First-principles data

At the r2SCAN+rVV10 level, TaSeS (P6₃mc) shows a volume of 20.8 Å3/atom. At the r2SCAN meta-GGA level, K₂LiNbO₄ (Cmc2₁) shows a volume of 17.1 Å3/atom. At the r2SCAN meta-GGA level, Pd₂ZnTl (I4/mcm) shows a volume of 16.5 Å3/atom. According to r2SCAN+U, KRuWO₆ (Ima2) has a volume of 14.8 Å3/atom. At the DFT (PBE) level, LaMgIrSi₂ (P4/nmm) shows a volume of 19.3 Å3/atom. According to optB86b-vdW, tin monoxide (R3c) has a volume of 20.1 Å3/atom. In the lab, SnO (P4/nmm) shows a volume of 17.46 Å³/atom (diffraction). According to r2SCAN meta-GGA, GdRh₆Sb₄ (P6̄m2) has a volume of 18.1 Å3/atom. At the r2SCAN meta-GGA level, Ag₂O₂(CO₃) (Imm2) shows a volume of 15.9 Å3/atom. At the r2SCAN+rVV10 level, CuBS₂ (P4̄m2) shows a volume of 14.0 Å3/atom. According to r2SCAN+rVV10, K₂(HF)₃(HF₂)F·H₂O (C2/m) has a volume of 11.9 Å3/atom. According to HSE06+D3, MnNbS₃ (R32) has a volume of 18.5 Å3/atom. According to r2SCAN+U, CsCrVCl6 (P3m1) has a volume of 30.6 Å3/atom.